Computed values

Compound; Symmetry; Case; Method; Remark; Result; experiment
double perovskite Ba₂LuNbO₆; -; -; MACE-MPA-0 (machine-learned potential); -; "shear modulus (Hill average) 81.25 GPa; Young's modulus (Hill average) 205.1 GPa; elastic constant C11 270.2 GPa; elastic constant C12 80.30 GPa; elastic constant C44 73.21 GPa; Poisson's ratio (Hill average) 0.262"; -
SnSe₂ (tin(IV) selenide); -; isolated sheet; DFT-PBEsol; -; "mean distance to the nearest neighbour 2.710 Å; height between the outermost atoms 3.177 Å; lattice constant a 3.803 Å; mean distance from the Sn site to its 6 nearest neighbours 2.710 Å"; -
B1 zinc(II) oxide; -; +0.5% (001) biaxial strain; DFT-PBE; -; volume 10.1 Å³ per atom; unstrained ZnO (P63mc): volume 11.90 Å³/atom (298 K, diffraction)
HfSnS₄; Cmmm; -; AM05; -; volume 22.7 Å³ per atom; -
TaSb₂VO₁₀; Amm2; +2.25% biaxial (010) strain at constant perpendicular cell length; DFT-PBEsol; -; mean in-plane stress, positive in tension 4.783 GPa; -
PtTe₂ (platinum ditelluride); -; isolated sheet; DFT-PBE; without LO-TO splitting; highest zone-center phonon frequency 176 cm⁻¹; -
InAl₂BP₄; P3m1; uniaxial strain ∥ [0001]: +1.5%, transverse dimensions constant; DFT-PBEsol; doubtful: the gap is so narrow that the bands may be crossed or inverted; theoretical smallest direct gap 0.091 eV; -
WMoO4; P-6m2; -3% biaxial strain in the (0001) plane; DFT-PBEsol; -; hole mass (harmonic mean over directions) 0.541 m_e; -
BaSiCO; P3m1; -; PW91; -; formation energy -0.86 eV per atom; -
GeSi₅C₅Sn; Cm; +2.4% [100]/[010] shear strain; DFT-PBEsol; -; theoretical band gap 0.00 eV; -
Ga4Al2PAs5; Cm; +3% biaxial strain in the (100) plane; DFT-PBEsol; -; volume 23.4 Å³ per atom; -
Ba₂YNbO₆ (BYNO); Fm3̄m; -; DFT-PBE; -; "lowest optical phonon at the zone centre (negative if imaginary) -87.73 cm⁻¹; mean electronic relative permittivity 4.801; long-wavelength refractive index (mean over directions) 2.191; birefringence (extraordinary less ordinary index) 0.000"; -
RhCo; P-6m2; -; DFT-PBEsol; -; "density of states within about 0.2 eV of the Fermi level 1.193 states/eV per atom; mean Fermi velocity 3.389 10⁵ m/s; spin polarisation near the Fermi level -13.04 %; largest spin moment on one atom 1.906 μB"; -
SnSi3O8; R3m; -; vdW-DF-C09; -; hole mass (harmonic mean over directions) 2.029 m_e; -
SrCa3Zn2N4; Amm2; -0.75% biaxial strain in the (001) plane; SevenNet-0 (machine-learned potential); -; "energy relative to the unstrained cell 0.760 meV/atom; mean in-plane stress, positive in tension -0.956 GPa"; -
CuGaSe2; P4/mmm; -; DFT-PBE; -; volume 19.0 Å³ per atom; CuGaSe2 (I-42d): volume 21.76 Å³/atom (293 K, diffraction)